Computed values

GLLB-SC run on InNbC2 (P63mc), -1.5% biaxial strain in the (0001) plane finished: calculated bandgap = 1.03 eV
hybrid DFT (HSE06) run on Ba2TiZrO6 (P4/mmm), on the lattice of Ba2HfZrO6 finished: calculated bandgap = 3.12 eV; vs measured: unstrained Ba2TiZrO6 (alloy, Pm-3m): band gap 3.3 eV (diffuse reflectance)
PBE0 run on trigonal HgCdSSe (P3m1) finished: calculated bandgap = 1.23 eV
HSE06@PBE run on MgZn3O4 (Amm2), -2.4% uniaxial strain along [010] finished: calculated bandgap = 2.97 eV; vs measured: MgZn3O4 (alloy, P63mc): band gap 3.83 eV (film, optical absorption)
DFT (LDA) run on tetragonal zirconium silicon selenide (ZrSiSe) (P4/nmm), fixed ZrSiS cell finished: calculated bandgap = 0.00 eV
HSE06@PBE run on α-cristobalite germanium dioxide finished: calculated bandgap = 5.30 eV; vs measured: GeO2 (rutile, P42/mnm): band gap 4.68 eV
BLYP run on V2CO (P-6m2) finished: calculated bandgap = 0.00 eV
DFT-PBEsol run on CsKHfF6 (P3m1) finished: calculated bandgap = 7.25 eV
GW (G₀W₀@PBEsol) run on laurite (ruthenium disulfide), pressurized to 3 GPa finished: calculated bandgap = 0.71 eV; vs measured: RuS2 (Pa-3) at ambient pressure: band gap 1.3 eV (single crystal, optical)
HSE06@PBE run on orthorhombic GeSi2O6 (C222) finished: calculated bandgap = 6.57 eV
DFT (r2SCAN) run on monoclinic Ti3ZrGe4Si4 (C2), uniaxially strained by -1% along [001] finished: calculated bandgap = 0.00 eV
HSE06@PBE run on monoclinic Ga3AlP3As (Cm) finished: calculated bandgap = 2.14 eV
HSE06@PBE run on gallium telluride (GaTe), 2D sheet finished: calculated bandgap = 2.03 eV
optB88-vdW run on rhombohedral GaInO3 (R32), (11-20) plane strained biaxially by -1.5% finished: calculated bandgap = 1.43 eV; vs measured: unstrained GaInO3 (β-Ga2O3 type, C2/m): band gap 3.3 eV (approximate)
hybrid DFT (HSE06) run on stannite-type copper cadmium tin selenide, pressurized to 4 GPa finished: calculated bandgap = 0.44 eV; vs measured: Cu2CdSnSe4 (tetragonal, I-42m) at ambient pressure: band gap 0.96 eV
DFT-PBEsol run on monoclinic MoW2Ta (C2/m), C2/m-ordered, unlike-pair fraction 44% finished: calculated bandgap = 0.00 eV